Simulation summary

α-GeTe (space group R3m) by RPBE, Reuss's bound, as under hydrostatic pressure -> bulk modulus 19 GPa [experiment: bulk modulus = 38.7 GPa (rhombohedral, ceramic, 300 K, derived from ultrasonic sound velocities)]